Simulation summary

Calculations on RbScSe2O6 (P63mc) with DFT (PBEsol) yield a lattice constant a of 5.616 Å and a lattice constant c of 12.132 Å. In the lab, it shows a = 5.593, c = 12.233 Å (298 K, diffraction).
Calculations on argyrodite Ag8GeS6 with HSEsol yield a lattice constant a of 15.012 Å, a lattice constant b of 7.414 Å and a lattice constant c of 10.502 Å. Experiment gives it a = 15.147, b = 7.469, c = 10.584 Å (powder X-ray diffraction, on the paper's own axes).
With DFT (LDA), we obtain for NaBO2 (R-3c) a lattice constant a of 11.720 Å and a lattice constant c of 6.144 Å. Experimentally, it has a = 11.93, c = 6.46 Å.
With OFR2, we obtain for C15 ZrCr2 (Fd-3m) a lattice constant a of 7.084 Å. When it is measured, a = 7.198 Å (C15, baked, X-ray diffraction).
Calculations on CdI2-type GeI2 with rev-vdW-DF2 yield a lattice constant a of 4.240 Å and a lattice constant c of 6.878 Å. In the lab, GeI2 (P-3m1) shows a = 4.251, c = 6.828 Å (X-ray powder diffraction).
With BLYP, we obtain for fcc Ir (Fm-3m) a lattice constant a of 3.936 Å. Measurements on it find a = 3.84 Å.
With optB86b-vdW, we obtain for SnNiZr half-Heusler a lattice constant a of 6.105 Å. In experiments on it, a = 6.113 Å (high-resolution synchrotron powder diffraction).
With RPBE, we obtain for α-Cs3Sb2Cl9 (P321) a lattice constant a of 8.199 Å and a lattice constant c of 9.834 Å. Experimentally, Cs3Sb2Cl9 (P321) has a = 7.633, c = 9.345 Å (diffraction).
Calculations on zircon-type TbPO4 with B3LYP yield a lattice constant a of 6.987 Å and a lattice constant c of 6.090 Å. Experiment gives it a = 6.931, c = 6.061 Å (diffraction).
Calculations on rhodium antimonide (RhSb3) (Im-3) with rev-vdW-DF2 yield a lattice constant a of 9.337 Å. In the lab, RhSb3 (Im-3) shows a = 9.23 Å (CoAs3 type).
Calculations on rock-salt CaSe (Fm-3m) with rev-vdW-DF2 yield a lattice constant a of 5.903 Å. When it is measured, a = 5.91 Å (rocksalt).
Calculations on monoclinic Ga2S3 (Cc) with PBE+D3 yield a lattice constant a of 11.095 Å, a lattice constant b of 6.392 Å, a lattice constant c of 7.030 Å and a cell angle β of 121.01 degrees. Measurements on Ga2S3 (Cc) find a = 11.127, b = 6.412, c = 7.038 Å (monoclinic alpha'-Ga2S3, 300 K, powder XRD, on the paper's own axes).